Calculated properties

Crystal	Space group	Theory	Result	experiment
Bi2Se2S	Pnma	HSE06	calculated smallest valence-to-conduction band separation at the same k-point 1.72 eV	-
RaBa2Cl6	Immm, orthorhombic	the Bethe-Salpeter equation (on r2SCAN's bands)	S1 exciton binding energy (BSE) 1.089 eV; energy of the first bright exciton relative to the lowest singlet exciton 208 meV; total oscillator strength of the lowest bright exciton 0.18 per nm³; oscillator strength of the first bright exciton along its strongest polarization direction 0.6 per nm³; ΔEST 152.0 meV	-
CsP3O8	P1, triclinic	DD-r2SCANH with spin-orbit coupling	calculated VBM–CBM gap 9.72 eV	-
ordered Ba0.5Sr0.5O	P4/mmm, tetragonal	r2SCAN	E_form -2.84 eV per atom	-
AcMgTl2	Fm-3m	r2SCAN	magnetization M 0.00 Bohr magnetons per atom	-
LiMoF4	I41md, tetragonal	r2SCAN+U	maximum local magnetic moment 1.69 Bohr magnetons; μ_0M_s 0.00 T; energy by which FM order is favored over the best competing order -1 meV per magnetic atom	-
NaCaLuF6	P3	a fit to the RPA's screening (on r2SCAN's bands)	screening wavenumber 1.52 Å⁻¹	-
Dy2PtAu3In2	R3m, rhombohedral	PBE	shear modulus 18 GPa; Young's modulus 51 GPa	-
NaGeCl3	Pnma, orthorhombic	r2SCAN+rVV10	magnetization M 0.00 Bohr magnetons per atom	-
SmMo2Al4	I4/mmm, tetragonal	r2SCAN	crystal density 6.11 g cm⁻³; decomposition energy (negative if stable) 33 meV atom⁻¹; DOS at the Fermi level 0.49 per eV per atom	-
LaBi2NiReO9	P21, monoclinic	r2SCAN+U	volume per atom 13.7 Å³ per atom	-
RbUO3	Pm-3m, cubic	r2SCAN	volume per atom 16.3 Å³ per atom	volume = 16.15 Å³/atom (diffraction)
CrV4O5	C2/m, monoclinic	r2SCAN+U	magnetization M 0.00 Bohr magnetons per atom	-
V2TcSi	F-43m, cubic	r2SCAN	volume per atom 13.3 Å³ per atom	-
LiCu3S2	P21, monoclinic	DD-r2SCANH with spin-orbit coupling	calculated VBM–CBM gap 1.44 eV	-
SrPbO2	C2/c, monoclinic	r2SCAN	crystal density 7.62 g cm⁻³; decomposition energy (negative if stable) 26 meV atom⁻¹; crystal binding energy relative to isolated atoms 4.66 eV per atom	-
TlSr2NiO5	Ima2, orthorhombic	r2SCAN+U	E_form -1.84 eV per atom	-
CsNb2ON3	Cm, monoclinic	the learned potential PET-MAD, at its own relaxed structure and not DFT's	MLFF-relaxed volume 16.82 Å³ per atom; formation energy from geometry optimization with a machine learning interatomic potential alone -1.391 eV per atom; ΔE_hull from MLFF-only structural relaxation 61 meV atom⁻¹	-
Fe2SbSe4Br	I4/m, tetragonal	r2SCAN+rVV10	maximum local magnetic moment 3.23 Bohr magnetons; μ_0M_s 0.00 T; energy by which FM order is favored over the best competing order -456 meV per magnetic atom	-
EuPt5H3	P6mm	r2SCAN	E_form -0.34 eV per atom	-
Be2(PO4)F	P21, monoclinic	r2SCAN	E_form -2.82 eV per atom	-
ErB3O6	R3, rhombohedral	PBE	shear modulus 82 GPa; Young's modulus 210 GPa	-
AuI2Br	P-1, triclinic	r2SCAN+rVV10	calculated VBM–CBM gap 0.46 eV	-
Ba2Be3O4Te	P63/mmc, hexagonal	PBE	E_form -2.45 eV per atom	-
MgAuAl	F-43m, cubic	r2SCAN	crystal density 6.95 g cm⁻³; decomposition energy (negative if stable) 65 meV atom⁻¹; crystal binding energy relative to isolated atoms 3.36 eV per atom; DOS at the Fermi level 0.38 per eV per atom	-
Zr2Co2PbTe	I-42d, tetragonal	r2SCAN	E_form -0.52 eV per atom	-
La2MoO6	I-42m, tetragonal	r2SCANh	magnetization M 0.00 Bohr magnetons per atom	-
Na3SbS4 (sodium tetrathioantimonate)	I-43m, cubic	r2SCAN+rVV10	volume per atom 22.5 Å³ per atom	Na3SbS4 (P-421c): volume = 23.39 Å³/atom (diffraction)
YOs2Ir3	P6/mmm	r2SCAN	magnetization M 0.48 Bohr magnetons per atom	-
ScGa(BO3)2	R-3, rhombohedral	HSE06	calculated VBM–CBM gap 6.51 eV	-
PaGe2Si	P4/mmm	r2SCAN	E_form -0.37 eV per atom	-
TlLuS2	R-3m, rhombohedral	an optimally tuned hybrid (PBE-based)	tuned short-range Fock exchange fraction α 26.1 %; spread of the Wannier function used for tuning 3.79 Å²	-